Computed values

At the MACE-MPA-0 (machine-learned potential) level, Mo2Ti (Fmmm) (+1% biaxial strain parallel to (010)) shows a volume of 16.0 Å^3/atom.
According to PBEsol, CoFe (P-6m2) has a volume of 9.8 Å^3/atom. Experiment gives CoFe (Pm-3m) a volume of 11.66 Å³/atom (diffraction).
According to PET-OMAD-S+D3(BJ) (machine-learned potential), trigonal Te (P3221) (remark: doubtful) has a volume of 29.7 Å^3/atom. Experiment gives it a volume of 33.77 Å³/atom (diffraction).
According to r2SCAN, In3Y2BN6 (Cm) has a volume of 14.6 Å^3/atom.
At the PBEsol level, InGaAlP3 (P3m1) shows a volume of 21.9 Å^3/atom.
At the r2SCAN level, ordered W0.5Mo1.5N (C2/m) (+2% biaxial strain parallel to (010)) shows a volume of 12.5 Å^3/atom.
At the PET-OMAD-S+D3(BJ) (machine-learned potential) level, CdPSe3 (R-3) (+1% biaxial strain parallel to (0001)) shows a volume of 22.7 Å^3/atom.
According to PET-OMat-S (machine-learned potential), AlFe2Mn (I4/mmm) (-1% biaxial strain parallel to (100)) has a volume of 11.3 Å^3/atom.
At the PBE level, TiO2 (P3221) (+2.4% biaxial strain in the (0001) plane) shows a volume of 20.4 Å^3/atom. Experimentally, unstrained TiO2 (P42/mnm) has a volume of 10.41 Å³/atom (diffraction).
According to MACE-MPA-0 (machine-learned potential), TaN (P63/mmc) has a volume of 10.9 Å^3/atom. Experiment gives TaN (P63/mmc) a volume of 9.89 Å³/atom (diffraction).
At the PBE level, Al2Ga2SbAs3 (P-4m2) shows a volume of 25.3 Å^3/atom.
According to PBE, rhombohedral Sb (R-3m) (-1% biaxial strain parallel to (10-10)) has a volume of 31.4 Å^3/atom. In experiments on unstrained Sb (R-3m), the volume is 29.96 Å³/atom (4 K, diffraction).
According to PW91, ordered HgS0.6Se0.4 (R3m) (-1% biaxial strain parallel to (0001)) has a volume of 28.2 Å^3/atom.
At the SCAN level, L12 Pd3La shows a volume of 18.5 Å^3/atom. In experiments on it, the volume is 18.85 Å³/atom (diffraction).
At the PBEsol level, VBeN2 (P63/mmc) shows a volume of 7.5 Å^3/atom.
At the PBE level, rutile SnO2 (P42/mnm) (+2% biaxial strain parallel to (001)) shows a volume of 13.0 Å^3/atom. When unstrained SnO2 (P42/mnm) is measured, the volume is 11.92 Å³/atom (diffraction).
At the PBE level, CdNi2Nd2 (P4/mbm) shows a volume of 21.6 Å^3/atom. In the lab, CdNi2Nd2 (P4/mbm) shows a volume of 21.33 Å³/atom (diffraction).
At the PBEsol level, Ga3NSb2 (I-4m2) shows a volume of 21.7 Å^3/atom.
At the MACE-MPA-0 (machine-learned potential) level, alpha-AlLiO2 shows a volume of 8.3 Å^3/atom. In experiments on AlLiO2 (P41212), the volume is 10.52 Å³/atom (diffraction).
According to PBEsol, Mg2Cd2S3Te (Pmmm) has a volume of 20.8 Å^3/atom.
At the GFN1-xTB (tight binding) level, α-Si3N4 (-0.5% biaxial strain parallel to (11-20)) shows a volume of 11.4 Å^3/atom. As measured, unstrained Si3N4 (P31c) has a volume of 10.49 Å³/atom (diffraction).
At the PET-OMAD-S (machine-learned potential) level, ordered In0.75Al0.25As (P3m1) shows a volume of 26.9 Å^3/atom.
At the MACE-MPA-0 (machine-learned potential) level, Li9Ge4 (P63/mmc) shows a volume of 15.9 Å^3/atom. Experiment gives Li9Ge4 (Cmcm) a volume of 16.61 Å³/atom (diffraction).
According to PET-OMat-S (machine-learned potential), Co3Ag (Pmmm) (+1.5% biaxial strain in the (001) plane) has a volume of 12.9 Å^3/atom.